Simulation summary

Compound, Symmetry, System, Theory, Remark, Result, expt.
Sc3IrGa5, #189, "(10-10) facet, 5.7 Å thick", PET-MAD-S 1.6 (machine-learned potential), -, surface energy 1.6 J/m2, -
Pt5Pd3, #123, -, MACE-MPA-0 (machine-learned potential), -, shear modulus (Hill average) 58.10 GPa; Young's modulus (Hill average) 159.8 GPa; elastic constant C11 325.7 GPa; elastic constant C12 135.4 GPa; elastic constant C13 187.8 GPa; elastic constant C33 256.6 GPa, -
Sn3Si4Ge7, #146, "neutral Si monovacancy (site 1 of 2), supercell size: 28 atoms", HSE06 hybrid DFT, -, theoretical widest gap near the Fermi level 0.231 eV; theoretical gap between filled and empty levels 0.000 eV, -
Ga8N2As3PSb2, #5, -, HSE06 hybrid DFT, -, theoretical band gap 1.1 eV, -
HfTiSnS6, #8, "neutral S monovacancy (next to 1 Sn and 2 Ti), 27-atom cell, μi = μi(pure element)", rev-vdW-DF2, doubtful: it includes the strain energy of another functional's geometry, defect formation energy 1.6 eV, -
Ga4AlPSb4, R3m, -, OFR2, -, theoretical band gap 0.0 eV, -
SnPtS2Se2, #8, -, PET-MAD-S 1.6+D3(BJ) (machine-learned potential), -, bulk modulus 42 GPa, -
Cu3In, #194, "(0001) facet, 8.6 Å thick", r2SCAN meta-GGA, -, work function 4.6 eV, -
Y4FeZn3, #123, -, PBEsol+DMFT, -, largest lasting moment of a d shell in the paramagnet 1.780 μB; largest instantaneous moment of a d shell 2.302 μB, -
Y2CoAg, #123, -, DFT (PBEsol), -, density of states within about 0.4 eV of the Fermi level 0.753 states/eV per atom; spin polarisation near the Fermi level -3.42 %; largest spin moment on one atom 0.772 μB, -
Ga2SeTe2, #8, -, HSE06 hybrid DFT, -, theoretical widest gap near the Fermi level 0.594 eV; theoretical gap between filled and empty levels 0.594 eV, "Ga2SeTe2 (defect zincblende with ordered vacancy planes, F-43m): band gap = 1.22 eV (optical transmission and reflectance)"
NbV2Ga2, #12, "(001) facet, 4.8 Å thick", r2SCAN meta-GGA, -, surface energy 2.1 J/m2, -
LaYSeS, #160, "In substitutional on Y, site fraction 1/7", r²SCAN+SOC, -, density of states within about 0.4 eV of the Fermi level 0.436 states/eV per atom, -
CrAl2, #141, "(001) facet, 5.8 Å thick", HISS, -, density of states within about 0.2 eV of the Fermi level 0.328 states/eV per atom; spin polarisation near the Fermi level -23.55 %; largest spin moment on one atom 3.950 μB, -
SrScPd2Al, #119, "(100) facet, 8.5 Å thick", DFT (PBEsol), -, work function 3.4 eV, -
CsRb4F5, #12, -, r2SCAN meta-GGA, -, mean electron mass 0.46 m_e, -
In5GaAl2As8, #6, "neutral interstitial In, supercell size: 32 atoms", HSE06 hybrid DFT, -, theoretical widest gap near the Fermi level 0.923 eV; theoretical gap between filled and empty levels 0.000 eV, -
chromium aluminum carbide MAX phase, #194, "Pd substitutional on Cr, site fraction 1/16", r2SCAN meta-GGA, doubtful, lattice constant a 2.858 Å; lattice constant c 12.85 Å; mean distance from the doped site to its 3 nearest neighbours 2.279 Å; change in volume per atom 4.291 %, -
MgTaVO6, Cm, -, evGW@r²SCAN, -, theoretical band gap 5.5 eV, -
BSi2P, I-42d, -, SevenNet-l3i5 (machine-learned potential), -, bulk modulus 98 GPa, -
Sr2RhAuN, #123, "As substitutional on N, site fraction 1/6", r2SCAN meta-GGA, -, lattice constant a 5.463 Å; lattice constant c 3.903 Å; mean distance from the doped site to its 2 nearest neighbours 2.290 Å; change in volume per atom 6.423 %, -
Mg4ZnCd3Te8, #5, -, r2SCAN meta-GGA, -, energy of formation -0.8 eV/atom, -
Hf4ZrS4Se6, -, "Sb substitutional on Se (site 4 of 6) in a sheet, Sb doping level: 16.7%", TASK, doubtful, net spin moment of the cell 0.167 μB; largest spin moment on one atom 0.051 μB, -
SbAsSSe2, #8, -, r²SCAN+D3(BJ), -, hole mass (harmonic mean over directions) 0.427 m_e; median energy of the optical transitions 2.659 eV; energy of mixing from Sb2SSe2 and As2SSe2 in the R-3m structure -1.050 meV/atom, -
Sc5Sb4S, #139, "(110) facet, 11.4 Å thick", v2-sregTM, -, work function 4.1 eV, -
YScHf2P4, P2/m, "Sb substituting for P (next to 3 Hf, 1 Sc and 2 Y), 1 in 16", r²SCAN+SOC, doubtful: it includes the strain energy of another functional's geometry, substitution energy 2.1 eV, -
Nb3Mo9S6AsSe17, #157, -, GFN1-xTB (tight binding), -, density of states within about 0.4 eV of the Fermi level 0.469 states/eV per atom, -
ScTiIrNi, #216, "(110) facet, 8.8 Å thick", rev-vdW-DF2, -, work function 4.0 eV, -
ScHfAu4, -, "(010) film, about 9 Å thick ({100} on the underlying tetragonal axes), with Ag for the outermost Au", r2SCAN meta-GGA, -, work function 3.8 eV, -
ScPtAgIn, -, "(110)-cut slab, roughly 12 Å in thickness, outermost Ag sites occupied by Li", MS0, -, work function 3.2 eV, -
Ir5In3, Cmmm, "neutral In vacancy (next to 4 In and 8 Ir), 32-atom cell, In-rich", PET-OMat-S (machine-learned potential), -, defect formation energy 1.7 eV, -
bismuth orthosilicate, #220, "Hf substitutional on Bi, site fraction 1/8", HSE06 hybrid DFT, doubtful: it includes the strain energy of another functional's geometry, substitution energy -3.5 eV, -